{"compound": "SnSiO4", "space_group": "Cmmm", "method": "GW (G0W0@PBE)", "calculated band gap [eV]": 4.14}
{"compound": "antifluorite Na2Se", "system": "+1% uniaxial strain along [001]", "method": "HSE06@PBE", "calculated band gap [eV]": 2.83}
{"compound": "CsAgCl2", "space_group": "Cmcm", "method": "optB88-vdW", "calculated band gap [eV]": 2.28, "experiment": "band gap 4.17 eV (powder, UV-vis absorption)"}
{"compound": "Sc4AlN5", "space_group": "R-3m", "method": "LAK", "calculated band gap [eV]": 0.74}